At the PBE+D3(BJ) level, CdTe shows an average volume per atom of 35.0 Å3/atom. In the lab, it shows a volume of 34.01 Å³/atom (diffraction).

At the GFN1-xTB (tight binding) level, SnSi₅ in C2/m (ε_biax = -3% in the (100) plane) shows an average volume per atom of 22.5 Å3/atom.

At the MACE-MPA-0 (machine-learned potential) level, HgZn3S3Se in P3m1 shows an average volume per atom of 22.7 Å3/atom.

At the PBE+U level, K₂Mn₂Si₂O₇ in P3̄1m shows an average volume per atom of 12.6 Å3/atom.

At the PBEsol level, AgAu₂N in P4/mmm (ε_biax = +1% in the (001) plane) shows an average volume per atom of 19.2 Å3/atom.

According to MACE-MPA-0 (machine-learned potential), LaAlO₃ in R3m has an average volume per atom of 13.7 Å3/atom. Measurements on LaAlO3 (Pm-3m) find a volume of 11.11 Å³/atom (diffraction).

According to PBE, PbTi₂HfO₆ in R32 has an average volume per atom of 12.1 Å3/atom.

At the PBE level, rock-salt BaO in Fm3̄m shows an average volume per atom of 22.0 Å3/atom.

At the LDA level, Cu₄SnAs₁₀ in R3m shows an average volume per atom of 20.6 Å3/atom.

At the GFN1-xTB (tight binding) level, zinc-blende BAs shows an average volume per atom of 13.1 Å3/atom. In experiments on BAs (F-43m), the volume is 13.63 Å³/atom (diffraction).

According to PBEsol, KPbAs in P42/mmc has an average volume per atom of 34.5 Å3/atom.

According to SevenNet-0 (machine-learned potential), ordered Si₀.₅Ge₀.₅ in Cm has an average volume per atom of 21.9 Å3/atom.